1. Rb3KBr4F4 [Amm2]: r2SCAN volume per atom 26.1 Å³ per atom
2. BeGaB [F-43m, #216]: r2SCAN+SOC volume per atom 10.3 Å³ per atom
3. Cs₄PI [C2/m, #12]: PET-OMat-S (machine-learned potential) volume per atom 59.0 Å³ per atom
4. NaCd2GaO4 [I-42m]: r2SCAN volume per atom 14.5 Å³ per atom
5. Ga₃Al₂N₄As [Cm, #8]: r2SCAN volume per atom 12.7 Å³ per atom
6. BaZrN2 [I-42d]: optB86b-vdW volume per atom 19.1 Å³ per atom
7. AuNi₂In [I-4m2, #119]: PBEsol volume per atom 14.2 Å³ per atom
8. Nb₅Mo [Cmmm, #65]: r2SCAN volume per atom 17.6 Å³ per atom
9. TiSnS₄ [P-3m1, #164], biaxially strained by +2.25% in the (0001) plane: rev-vdW-DF2 volume per atom 21.7 Å³ per atom
10. Ti₂NbMoSi₄ [Pmm2, #25]: r2SCAN volume per atom 15.1 Å³ per atom
11. BaCaAu₂Ag₂ [P-3m1, #164]: LDA volume per atom 23.9 Å³ per atom
12. Sc₂AsTe [P6₃/mmc, #194], biaxially strained by -1% in the (0001) plane: r2SCAN volume per atom 22.6 Å³ per atom
13. Hg₃SnS₂Te₂ [P3m1, #156], 6 GPa: HSE06 volume per atom 28.6 Å³ per atom
14. Hg₃Zn₂S₅ [R3m, #160]: Stillinger-Weber (force field) volume per atom 22.9 Å³ per atom
15. B2 VRu, +1.5% [111] uniaxial strain: optB88-vdW volume per atom 13.7 Å³ per atom; vs experiment: unstrained VRu (Pm-3m): volume 13.50 Å³/atom (diffraction)
16. TiNbAu [P4/nmm], +1.6% uniaxial strain along [100]: PBEsol volume per atom 16.8 Å³ per atom
17. Ga₃AlP₃Sb [Amm2, #38]: MACE-MPA-0 (machine-learned potential) volume per atom 22.9 Å³ per atom
18. Au2InAl3 [P-4m2]: MACE-MPA-0 (machine-learned potential) volume per atom 20.1 Å³ per atom
19. In3AlO6 [R3]: HSE06 volume per atom 11.5 Å³ per atom
20. Nb₄AsP₃ [Cm, #8]: HSE06 volume per atom 16.0 Å³ per atom
21. RbLiBr₂ [R-3m, #166]: HSE06 volume per atom 30.2 Å³ per atom; vs experiment: RbLiBr2 (Cmcm): volume 31.56 Å³/atom (diffraction)
22. LaMnSbO₆ [P312, #149], biaxially strained by -2% in the (10-10) plane: MACE-MPA-0 (machine-learned potential) volume per atom 13.2 Å³ per atom
23. Zr₂CSi [Pmc2₁, #26]: HSE06 volume per atom 14.5 Å³ per atom
24. Li₃Zn [P4/mmm, #123]: LDA volume per atom 15.8 Å³ per atom
25. Ba₃Ga₃Ge₂SbO₁₄ [P321, #150]: SG4 volume per atom 14.5 Å³ per atom
26. YPd₂AgGa₂ [P-3m1, #164]: r2SCAN+SOC volume per atom 17.9 Å³ per atom
27. PdPt2Cu [P4/mmm]: HSE06 volume per atom 14.3 Å³ per atom
28. MnAl5 [P-62m]: SCAN volume per atom 14.0 Å³ per atom
29. CuPtCd₄ [P4/mmm, #123]: r2SCAN-L volume per atom 21.5 Å³ per atom
30. Hf₅Ni [P4/mmm, #123]: r2SCAN volume per atom 20.1 Å³ per atom
31. rock-salt YN [Fm-3m], +1.5% biaxial strain in the (001) plane: WC volume per atom 14.7 Å³ per atom; vs experiment: unstrained YN (Fm-3m): volume 14.50 Å³/atom (diffraction)
32. Ti₄AuSiN₂ [P-6m2, #187]: PET-OMat-S (machine-learned potential) volume per atom 13.0 Å³ per atom